First-principles data

Calculations on In<sub>4</sub>O<sub>12</sub>Si<sub>3</sub> (I-43d) with PBE yield a theoretical direct band gap of 1.149 eV. Calculations on ZB AsGa with GW (G0W0 from PBE) yield a theoretical direct band gap of 0.964 eV. Measurements on it find a band gap of 1.43 eV (sphalerite, at Γ). With rev-vdW-DF2, we obtain for Bi<sub>3</sub>GeSbTe<sub>7</sub> (P3m1) ((0001) in-plane biaxial strain of +3%, no out-of-plane cell relaxation) a theoretical direct band gap of 0.298 eV. Calculations on ordered Cd<sub>0.4</sub>Zn<sub>0.6</sub>Se<sub>0.8</sub>Te<sub>0.2</sub> (Imm2) with HSEsol yield a theoretical direct band gap of 1.274 eV. Calculations on ordered MoS<sub>0.5</sub>Se<sub>1.5</sub> (P3m1) (-1% biaxial strain parallel to (0001)) with PBE+D3(BJ) yield a theoretical direct band gap of 1.316 eV. With PBE+D3(BJ), we obtain for ordered WS<sub>1.25</sub>Se<sub>0.75</sub> (Pm) (Pm atomic arrangement with 25% mixed pairs) a theoretical direct band gap of 1.275 eV. Calculations on AlGa<sub>5</sub>N<sub>6</sub> (R3) with LDA yield a theoretical direct band gap of 2.405 eV. With PBE, we obtain for GeSn5N8 (Pm) a theoretical direct band gap of 0.167 eV. Calculations on Au2SbAsO8 (C2) with SCAN yield a theoretical direct band gap of 2.371 eV. Calculations on ordered Ba<sub>0.5</sub>Sr<sub>0.5</sub>ZrO<sub>3</sub> (P4/mmm) (at 1.5 GPa) with HSE06@PBE yield a theoretical direct band gap of 5.191 eV. With PBEsol, we obtain for BrClH<sub>2</sub>Sr<sub>2</sub> (P4mm) (at 12 GPa) a theoretical direct band gap of 2.820 eV. Calculations on Al<sub>2</sub>InP<sub>3</sub> (I-4m2) (in the InAl<sub>2</sub>As<sub>3</sub> lattice) with GW (G0W0 from PBE) yield a theoretical direct band gap of 2.282 eV. With HSE06@PBE, we obtain for ordered Mg<sub>0.5</sub>Zn<sub>0.5</sub>O (Ima2) a theoretical direct band gap of 3.584 eV. In experiments on Mg0.5Zn0.5O (alloy, P63mc), the band gap is 4.5 eV (film). With PBE+D3(BJ), we obtain for Cd<sub>7</sub>SSe<sub>6</sub> (Imm2) a theoretical direct band gap of 0.727 eV. With r2SCAN, we obtain for Cl<sub>2</sub>OSr<sub>2</sub> (Cmmm) (at 3 GPa) a theoretical direct band gap of 4.178 eV. Calculations on ordered In<sub>0.5</sub>Ga<sub>0.5</sub>S<sub>0.5</sub>Se<sub>0.5</sub> (P-6m2) with HSE06 yield a theoretical direct band gap of 1.435 eV. Calculations on LaMg<sub>2</sub>O<sub>6</sub>Ta (R-3) (+2% biaxial strain parallel to (0001)) with optB88-vdW yield a theoretical direct band gap of 4.010 eV. Calculations on BiLi<sub>2</sub>NbO<sub>6</sub> (R3) with HSE06 yield a theoretical direct band gap of 0.415 eV. With GW (G0W0 from PBE), we obtain for HfSnS4 (P-3m1) (+1.6% biaxial strain in the (0001) plane) a theoretical direct band gap of 2.572 eV. With PBEsol, we obtain for ordered Hf<sub>0.75</sub>Zr<sub>0.25</sub>O<sub>2</sub> (I-42m) (-2% [001] uniaxial strain) a theoretical direct band gap of 4.230 eV. With mBJ, we obtain for ordered Ga<sub>0.5</sub>Al<sub>0.5</sub>N (P3m1) a theoretical direct band gap of 3.862 eV. With HSEsol, we obtain for BiOBr (Pnma) (+0.75% biaxial strain in the (001) plane) a theoretical direct band gap of 3.760 eV. In the lab, unstrained BiOBr (P4/nmm) shows a smallest direct gap of 3.0 eV (293 K, optical absorption). With HSE06, we obtain for Ba2TiPbO6 (Fm-3m) a theoretical direct band gap of 3.001 eV. With HSE06@PBE, we obtain for ordered PbS<sub>0.25</sub>Se<sub>0.75</sub> (Pmm2) a theoretical direct band gap of 0.633 eV. Calculations on CuPt-ordered Ga<sub>0.5</sub>Al<sub>0.5</sub>As with GW (G0W0 from PBE) yield a theoretical direct band gap of 1.474 eV. With PBEsol, we obtain for CdO<sub>6</sub>Sr<sub>2</sub>Te (C2/m) a theoretical direct band gap of 1.880 eV. When CdO6Sr2Te (P21/c) is measured, the band gap is 3.8 eV (powder, diffuse reflectance). With PBE0, we obtain for KLaO<sub>6</sub>Ti<sub>2</sub> (Pmm2) a theoretical direct band gap of 4.300 eV. Calculations on cubic BaO<sub>3</sub>Ti with HSE06 yield a theoretical direct band gap of 3.283 eV. Experiment gives BaO3Ti (Pm-3m) a band gap of 3.41 eV (thermal gap from high-temperature equilibrium conductivity (above 600 C), conductivity minimum vs PO2). With PBEsol, we obtain for CrHfO<sub>5</sub> (C2) (at 8 GPa) (remark: doubtful) a theoretical direct band gap of 0.788 eV. With HSE06@PBE, we obtain for GeOs (P2<sub>1</sub>3) (+0.8% biaxial strain parallel to (111)) a theoretical direct band gap of 0.836 eV. With PBEsol, we obtain for Al<sub>2</sub>Se<sub>4</sub>Zn (Fd-3m) a theoretical direct band gap of 1.565 eV. In experiments on Al2Se4Zn (I-4), the band gap is 3.68 eV (single crystal, 10 K, direct, from A exciton series limit, E||c, excitonic reflection spectra). Calculations on AlHO<sub>2</sub> (Pa-3) (+0.8% [001] uniaxial strain) with HSE06@PBE yield a theoretical direct band gap of 7.330 eV.